Calculated properties

Crystal & Symmetry & Case & Functional & Remark & Result & lab value \\
\hline
BaNa$_{2}$Se$_{2}$ & P-3m1 & - & G0W0 with the Wannier-Mott model (from r²SCAN) & with the binding by the Wannier-Mott model & theoretical optical band gap (G0W0-BSE) 4.20 eV & - \\
lithium disilicate & P-4 & - & DFT (r2SCAN) & - & mass per unit volume 2.35 g/cc; signed distance to the hull of all other phases (positive above) 79 meV per atom; cohesion energy 5.72 eV atom⁻¹ & Li2Si2O5 (phase not stated): density 2.45 g/cm³ (single crystal) \\
lithium metasilicate & Cmc2$_{1}$ & - & DFT (r2SCAN) & - & atomic volume 9.8 Å³ per atom & volume 9.83 Å³/atom (298 K, diffraction) \\
Br$_{4}$Cl$_{4}$N$_{3}$P$_{3}$ & Cm & pH: 7 & a Pourbaix diagram (r²SCAN+D4, with tabulated energies of ions and oxides) & - & Gibbs free energy relative to the stable Pourbaix phases at 1.23 V and pH 7 2.12 eV atom⁻¹; dissolved plus gaseous atom fraction on an O- and H-free basis (pH = 7, E = 1.23 V) 100 %; volume ratio of oxygen-containing solid products to the parent phase at pH 7 and 1.23 V 0.0 & - \\
HfMnSi & P-62m & - & DFT (r2SCAN) & - & energy of the lowest non-ferromagnetic order relative to the ferromagnetic state 81 meV per magnetic atom & - \\
Li$_{3}$Te & Fm-3m & - & DFT (PBE) & - & ΔH$_{f}$ -0.54 eV atom⁻¹ & - \\
AlIrSi & P4/nmm & - & DFT (r2SCAN) & - & magnetization M 0.00 μ_B/atom & - \\
Y2Pt3Si & Pc & - & DFT (r2SCAN) & - & magnetization M 0.00 μ_B/atom & - \\
O$_{4}$Pt$_{3}$Tl$_{2}$ & I4/mmm & - & hybrid DFT (HSE06) & - & theoretical bandgap 0.33 eV & - \\
ordered Na$_{1.75}$Li$_{0.25}$O & Pm & - & DFT (r2SCAN) & - & magnetization M 0.00 μ_B/atom & - \\
Br$_{3}$InSn & Cmcm & - & r²SCAN+rVV10 & - & ΔH$_{f}$ -0.78 eV atom⁻¹ & - \\
lead metagermanate & R-3 & - & DFT (r2SCAN) & - & mass per unit volume 6.76 g/cc; signed distance to the hull of all other phases (positive above) -19 meV per atom; cohesion energy 4.69 eV atom⁻¹ & PbGeO3 (phase not stated): density 6.54 g/cm³ (single crystal) \\